Compound	Space group	System	measured	Theory	Remark	Result
Nb₂Ni	I4/mcm	-	-	HSE12	-	compression modulus 214 GPa
YZnIn₂	C2/m	-	-	LDA	-	calculated electronic band gap 0.00 eV
beta-ErH₂	-	-	volume = 11.20 Å³/atom (diffraction)	GGA-PBEsol	-	average volume per atom 11.4 Å3/atom
Rh	P6₃/mmc	+2% biaxial strain in the (0001) plane, other dimensions held	-	optB88-vdW	-	density of states within about 0.2 eV of the Fermi energy 1.566 states/eV per atom; mean magnitude of the group velocity on the Fermi surface 3.949 10⁵ m/s
Y3MoRu4	P4/mmm	-	-	LDA	-	heat of formation -0.14 eV atom⁻¹
LaAgMo2O8	I-4	at 10 GPa	-	r²SCAN	-	wavenumber of the lowest-lying optical phonon at the Brillouin zone centre (negative if imaginary) 78.89 cm^-1; ⟨ε∞⟩ 5.028; long-wavelength refractive index n∞ averaged over polarisation directions 2.242; optical anisotropy Δn (ne − no) -0.052
chalcopyrite CuBTe₂	-	-	-	GGA-PBEsol	-	volumetric mass density 6.464 g/cm^3; average nearest-neighbor distance ⟨dNN⟩ 2.346 Å; a-axis lattice constant 5.631 Å; c-axis lattice parameter 10.68 Å; average of the 2 shortest interatomic distances from the Te site 2.290 Å
SrNbNO₂	Ima2	-	-	HSE06	-	heat of formation -2.37 eV atom⁻¹
chalcopyrite CdGeP₂	-	-	volume = 22.15 Å³/atom (diffraction)	LDA	-	average volume per atom 21.5 Å3/atom
NbFeCoSi	F-43m	-	-	BEEF-vdW	without LO-TO splitting	highest-frequency Γ mode without LO–TO splitting 287 cm^-1
HP3-SiS₂	-	+1.6% biaxial strain in the (100) plane	-	r²SCAN	-	energy relative to the unstrained structure 2.602 meV/atom; mean biaxial stress (tension positive) 1.213 GPa
W₃Te₄	P6₃/m	-	-	LDA	-	average volume per atom 22.9 Å3/atom
Mg₃Cd₃Se₂Te₄	P3m1	-1% biaxial strain in the (0001) plane	-	GGA-PBEsol	-	calculated electronic band gap 0.87 eV
GaAs	P4₂/mnm	+1.2% biaxial strain in the (001) plane	unstrained GaAs (F-43m): band gap = 1.42 eV (300 K, bulk)	HSE06	-	calculated smallest direct gap 1.229 eV; energy relative to the unstrained structure 2.845 meV/atom; mean biaxial stress (tension positive) 1.550 GPa
W₅MoN₆	P6̄m2	-	-	PBEsol+DMFT	-	calculated electronic band gap 0.00 eV
LiAuTe	F4̄3m	-	-	GGA-PBEsol	-	heat of formation -0.54 eV atom⁻¹
Zn₂SiO₄	Fd3̄m	-	Zn2SiO4 (willemite, R-3): band gap = 5.4 eV	GGA-PBEsol	-	calculated smallest direct gap 2.500 eV
CoZrF₆	R3̄	at 3 GPa	-	HSE06	-	magnetic moment 0.38 μB/atom
RbAlSi	P6̄m2	-	-	r²SCAN	-	heat of formation -0.08 eV atom⁻¹
Be4CdTe5	I-4m2	-	-	r²SCAN	without LO-TO splitting	highest-frequency Γ mode without LO–TO splitting 512 cm^-1
AlZn	Cm	on the lattice of AlCu	-	r²SCAN	-	density of states within about 0.2 eV of the Fermi energy 0.316 states/eV per atom; Drude plasma energy ħω_p averaged over directions 11.23 eV; product of resistivity and electron mean free path, averaged over directions 5.588 10⁻¹⁶ Ω m²
Nb₂Mo	Cmcm	-	-	SCAN	-	density of states within about 0.2 eV of the Fermi energy 0.799 states/eV per atom
K2CaMgP2	P-4m2	-	-	mBJ	-	calculated electronic band gap 2.79 eV
SrMg₂H₆	P4/mmm	-	-	AM05+SOC	-	wavenumber of the lowest-lying optical phonon at the Brillouin zone centre (negative if imaginary) 161.2 cm^-1
γ′-Ni₄N	-	+2.4% biaxial strain in the (001) plane	-	GGA-PBEsol	-	wavenumber of the lowest-lying optical phonon at the Brillouin zone centre (negative if imaginary) 98.54 cm^-1
TaW2	Fd-3m	-	-	AM05	-	average volume per atom 17.0 Å3/atom
ScBiOS₂	Ima2	-	-	HSE06	doubtful	average electron effective mass 0.31 mₑ
Fr₂LuAgI₆	Fm3̄m	-	-	GGA-PBEsol	-	maximum zone-centre vibrational frequency of the computational cell 138.1 cm^-1; ν_VRH 0.329; longitudinal wave speed cL in a polycrystal 2.396 km/s; transverse sound velocity vt of the polycrystalline aggregate 1.209 km/s; Debye temperature ΘD from the average sound velocity 116.9 K
B33 NiTi	-	-0.5% biaxial strain in the (001) plane	unstrained NiTi (P21/m): volume = 13.69 Å³/atom (diffraction)	HSEsol	-	average volume per atom 13.0 Å3/atom
ordered Sc₀.₅Ga₀.₅N	R3̄m	-	-	LDA	-	calculated electronic band gap 0.72 eV
Rb₂ZrBr₅I	I4mm	-	-	TASK	doubtful	hole effective mass (harmonic mean over directions) 1.188 mₑ
Cu₂C	Fm3̄m	-	-	LDA	-	heat of formation 0.94 eV atom⁻¹